Task: estimate the HSE result for orthorhombic SrCaSn intermetallic (space group Pnma).
Answer: theoretical direct gap Eg^dir 0.61 eV

Task: estimate the HSE result for CaIn2As2 (space group P63/mmc).
Answer: theoretical direct gap Eg^dir 0.45 eV and theoretical electronic band gap Eg with SOC included 0.43 eV

Task: estimate the HSE result for rhombohedral ordered ZnSe₀.₅S₀.₅ (space group R3m).
Answer: theoretical direct gap Eg^dir 2.54 eV, theoretical electronic band gap Eg with SOC included 2.41 eV, ρ_calc 4.66 g/cm3 and energy relative to competing phases 13 meV per atom

Task: estimate the HSE result for rhombohedral lithium scandium oxide Li₄Sc₂O₅ (space group R3m).
Answer: theoretical direct gap Eg^dir 5.29 eV

Q: What does HSE give for wurtzite-derived MgGeN₂?
A: The theoretical direct gap Eg^dir is 4.11 eV.
When MgGeN2 (Pna21) is measured, the band gap is 4.28 eV (film, optical transmittance).

Q: What does HSE give for rhombohedral ordered Cd₀.₈Zn₀.₂S (space group R3m)?
A: The theoretical direct gap Eg^dir is 2.23 eV and the theoretical electronic band gap Eg with SOC included is 2.20 eV.

Task: estimate the HSE result for trigonal thallium palladium selenide TlPd₂Se₃ (space group P-3m1).
Answer: theoretical direct gap Eg^dir 0.43 eV and theoretical electronic band gap Eg with SOC included 0.07 eV

Task: estimate the HSE result for tetragonal In₂GeTe (space group P-4m2).
Answer: theoretical direct gap Eg^dir 0.50 eV and theoretical electronic band gap Eg with SOC included 0.36 eV

Task: estimate the r²SCAN result for trigonal ZrBaTeO₆ (space group P-31c).
Answer: theoretical direct gap Eg^dir 3.53 eV

Q: What does HSE give for Ti2ON2 (space group P1)?
A: The theoretical direct gap Eg^dir is 2.10 eV.

Task: estimate the HSE result for cubic Nd₃Au₃Bi₄ intermetallic (space group I-43d) (remark: 4f levels left out).
Answer: theoretical direct gap Eg^dir 0.80 eV

Q: What does HSE give for CoGa2O4 (space group Fd-3m)?
A: The theoretical direct gap Eg^dir is 3.74 eV.